First-principles data

formula; space group; system; functional; remark; volume [Å3/atom]; expt.
Sc₃Co₆In₂Ga; C2/m, monoclinic; -; HISS+SOC; -; 13.8; -
CdZn₆S₇; R3m, rhombohedral; -; GGA-PBEsol; -; 19.9; -
RbCN; Pmmn, orthorhombic; -; optB88-vdW; -; 25.3; -
Tl₂In₃P₃S₃; Pm, monoclinic; -; r²SCAN+SOC; -; 27.3; -
LaPtI; P3̄m1, trigonal; -; rVV10; -; 33.2; -
Al₆As₅Sb; P3m1, trigonal; -1.5% equibiaxial strain in (0001); GGA-PBEsol; -; 23.4; -
YScIn2N4; P2/m; -; PET-OMat-S+D3(BJ) (machine-learned potential); -; 12.8; -
ZnN₆; P2₁/c, monoclinic; +1.5% [010] uniaxial strain; HSE06+D3(BJ); -; 14.0; -
La₂ZnHgHf₂As₆; Pm, monoclinic; -; HSE03; -; 23.3; -
YAlGe; P6̄m2, hexagonal; -; GAM; doubtful: it relaxed to a cell whose proportions differ from the given one's by over 8%; 19.7; YAlGe (Cmcm): volume = 20.31 Å³/atom (diffraction)
YLuInO₂; I4mm, tetragonal; -; MACE-MPA-0 (machine-learned potential); -; 20.4; -
NaAuC₂; P6̄m2, hexagonal; -; MS2; -; 21.7; -
V3Ta2TiC6; P4mm; -; GGA-PBEsol; -; 9.8; -
NiAs-type TiSe; -; -1% equibiaxial strain in (112̄0); HISS; -; 16.5; unstrained TiSe (P63/mmc): volume = 17.06 Å³/atom (diffraction)
Zr2TiS6; C2/m; -; rVV10; -; 22.0; -
VAu; P4/nmm, tetragonal; -; GGA-PBEsol; -; 15.0; -
ZrCuAl5; P4/mmm; -; HSE; -; 16.7; -
Pb₂Cd₂S₃Se; R3̄m, rhombohedral; -; LDA; -; 22.5; -
Pb₆S₅; C2/m, monoclinic; -; r²SCAN+SOC; -; 27.6; -
Zr₂CuAs₄; P4̄m2, tetragonal; -1.5% equibiaxial strain in (001); MACE-MPA-0 (machine-learned potential); -; 18.2; -
BaBiO₂I; I4mm, tetragonal; -; HSE; -; 24.8; BaBiO2I (Cmcm): volume = 24.69 Å³/atom (diffraction)
GaO; Imm2, orthorhombic; +0.5% [010] uniaxial strain; GFN1-xTB (tight binding); -; 16.7; -
Hf2Sn; I4/mmm; -; r²SCAN+rVV10; -; 21.4; -
FeMnO3; R-3; -; SevenNet-l3i5 (machine-learned potential); -; 10.8; -
LaInSe₂; R3m, rhombohedral; -; r²SCAN; -; 32.3; -
SrAuAs; P-6m2; -; MS2; -; 24.8; -
Ca₂AuGa₃; Cm, monoclinic; -; MACE-MPA-0 (machine-learned potential); -; 21.9; -
MgLaCu2; Fm-3m; -; optB88-vdW; -; 19.7; -
wurtzite AlAs; -; -; GGA-PBEsol; -; 22.8; AlAs (F-43m): volume = 22.67 Å³/atom (diffraction)
TiIrMgAl; F-43m; -; r²SCAN; -; 15.0; -
SrPdCd₄; F4̄3m, cubic; -; GGA-PBEsol; -; 21.6; -
CdBe₂STe₂; C222, orthorhombic; -; PET-OMAD-S (machine-learned potential); -; 20.6; -